Calculations on the plutonium oxide PuO2 (I41/amd) with PBEsol yield a largest spin moment on one atom of 4.204 μB.
With rSCAN, we obtain for the barium lanthanum iron oxide BaLa2FeO6 (R-3) (lattice parameters set to BaSc2FeO6 values) a largest spin moment on one atom of 1.817 μB.
With vdW-DF-cx, we obtain for the chromium arsenide CrAs2 (Pnnm) (↑↑ spin arrangement) a largest spin moment on one atom of 1.991 μB.
With r2SCAN+rVV10, we obtain for V3Se2Te4 (P-6m2) a largest spin moment on one atom of 1.332 μB.
Calculations on Ru6CoNi3 (P4mm) (-3.6% biaxial strain in the (001) plane) with vdW-DF-cx (remark: doubtful) yield a largest spin moment on one atom of 0.621 μB.
With r2SCAN, we obtain for the magnesium vanadium fluoride MgVF5 (C2/c) a largest spin moment on one atom of 1.858 μB.
Calculations on beta-Mn2V2O7 ((001) in-plane biaxial strain of -2.4%) with MN15 yield a largest spin moment on one atom of 4.551 μB, an energy relative to the unstrained cell of 5.160 meV/atom and a mean in-plane stress, positive in tension of -2.303 GPa. Experiment gives unstrained Mn2V2O7 (alpha, triclinic, P-1) an ordered moment of 5.19 μB (single crystal, for Mn, 4 K, single-crystal neutron diffraction refinement).
Calculations on CrCdO6I (P-31c) (spins alternating (0001) planes) with PBEsol (remark: doubtful: differences from other cells or methods may come from unequal k-meshes, smearings or other settings) yield a largest spin moment on one atom of 2.137 μB.
Calculations on C6H18Cr2N12 (R-3) (P = 4 GPa) with optB86b-vdW yield a largest spin moment on one atom of 2.887 μB.
Calculations on RbTiSe2 (C2/c) with PBEsol+SOC yield a largest spin moment on one atom of 0.822 μB and a largest orbital moment on one atom, in size of 0.007 μB.
Calculations on the gadolinium uranium oxide Gd6UO12 (R-3) with TASK yield a largest spin moment on one atom of 6.742 μB.
Calculations on HfZrVS6 (P3m1) (+4.5% shear strain between [11-20] and [1-100]) with rev-vdW-DF2 yield a largest spin moment on one atom of 1.097 μB, an energy relative to the unstrained cell of 4.596 meV/atom and a shear stress of 2.164 GPa.
With r2SCAN, we obtain for the chromium tungsten fluoride CrWF6 (R-3) (remark: doubtful: a missing or small moment may come from starting with too little spin, or none) a largest spin moment on one atom of 3.021 μB.
Calculations on the cobalt chloride CoCl2 (Fm-3m) with LDA (remark: not the ground state) yield a largest spin moment on one atom of 2.329 μB and an energy relative to the R-3m structure of 364.8 meV/atom. In the lab, CoCl2 (rhombohedral, R-3m) shows an ordered moment of 3.1 μB (for Co, neutron diffraction).
With r2SCAN, we obtain for LiFeHfSnO6 (R3) (lattice parameters set to LiFeHfTiO6 values) a largest spin moment on one atom of 4.047 μB.
With r2SCAN, we obtain for the niobium ruthenium iridium oxide Nb2RuIrO8 (Imm2) ((001) in-plane biaxial strain of +0.5%) a largest spin moment on one atom of 0.726 μB, an energy relative to the unstrained cell of 0.564 meV/atom and a mean in-plane stress, positive in tension of 1.868 GPa.
Calculations on La2Mn2O5 (Pbam) with HSE06 yield a largest spin moment on one atom of 3.993 μB.
With TM, we obtain for intermetallic UPt (Cmcm) ((001) in-plane biaxial strain of +3.6%, no out-of-plane cell relaxation) (remark: doubtful: a label or description may not fit the structure that was computed) a largest spin moment on one atom of 1.635 μB.
Calculations on VGaF3 (Pm-3m) with HSE06 yield a largest spin moment on one atom of 2.422 μB.
Calculations on calcite-type FeBO3 (R-3c) with PBEsol+U yield a largest spin moment on one atom of 3.988 μB. In the lab, it shows an ordered moment of 4.7 μB (for Fe, 77 K).
Calculations on the potassium nickel oxide K4NiO4 (C2/m) with HSE06 yield a largest spin moment on one atom of 1.017 μB.
Calculations on AuFeClBr3 (P1) with HSE06+D3 yield a largest spin moment on one atom of 3.949 μB.
With PBEsol, we obtain for the copper manganese indium sulfide CuMn2InS4 (I-42m) (lattice parameters set to CuMn2InSe4 values) a largest spin moment on one atom of 4.182 μB.
Calculations on the iron iodide FeI3 (R-3) with r2SCAN+SOC yield a largest spin moment on one atom of 3.757 μB and a largest orbital moment on one atom, in size of 0.096 μB.